compound	symmetry	case	theory	remark	result	expt.
MnFe3Ni3Co	Amm2	1 + 1 superlattice	PBE	-	mean density of states in a window of roughly ±0.4 eV centred on E_F 1.154 states/eV per atom; degree of spin polarisation around E_F -62.35 %; largest atomic spin magnetic moment 3.122 μB	-
YAl2SiGe	P3m1	1 + 1 superlattice	PET-OMat-S (machine-learned potential)	-	bulk modulus B 71 GPa	-
PbTl2GeTe2	-	2D form, double layer, interlayer rotation 180°, Te at the Tl top site	optB88-vdW	-	work function Φ 5.19 eV	-
tungsten telluride WTe2	-	2D form, double layer, interlayer rotation 180°, Te at the W top site	HSE06	doubtful: the step to a band edge, which was taken from another method's bands, may not hold here	electron affinity χ 3.50 eV	-
hafnium titanium nitride HfTiN	Pmn21	-	vdW-DF-cx	-	mean density of states in a window of roughly ±0.4 eV centred on E_F 0.498 states/eV per atom	-
Mo2Co3Pt3	P-4m2	-	PBEsol	doubtful: it includes the strain energy of another functional's geometry	E_form -0.04 eV atom⁻¹	-
intermetallic Mo4NiPtAg2	Pmm2	(1,1) superlattice	EAM (force field)	-	bulk modulus B 132 GPa	-
GaBIn2P4	P-4m2	(1,1) superlattice	MS2	-	E_form -0.07 eV atom⁻¹	-
Be4IBr6Cl	Pm	(1,1) superlattice	r2SCAN+D3(BJ)	-	calculated density 3.458 g/cm^3; ⟨d_NN⟩ 2.168 Å; a 5.591 Å; cell length b 5.537 Å; lattice parameter c 10.51 Å; β (conventional cell) 90.16 deg	-
GaBiSb2Se6	P1	(2,2) superlattice	PBE	-	hole effective mass m_h* harmonically averaged over directions 0.653 mₑ	-
MgNb3	Pm-3n	-	PBEsol	-	E_form 0.29 eV atom⁻¹	-
Co2Ir2NiCu3	P1	2 + 2 superlattice	PBE	-	net spin moment 0.55 μB per atom	-
ordered PbS0.5Se0.5	P3m1	-	PBE	-	calculated bandgap 0.40 eV	PbS0.5Se0.5 (alloy, Fm-3m): band gap = 0.33 eV (300 K)
molybdenum selenide MoSe2	-	2D form, bilayer, one layer rotated by 180°, Se directly above Se	MACE-MPA-0+D3(BJ) (machine-learned potential)	-	interlayer binding energy of the bilayer 0.312 J/m2	-
indium telluride InTe	-	2D form, bilayer, 0° twist, Te atop Te	PBEsol+D3	-	interlayer binding energy of the bilayer 0.170 J/m2	-
ordered InSb0.75As0.25	Cm	-	PBE	-	atomic volume 34.7 Å³/atom	-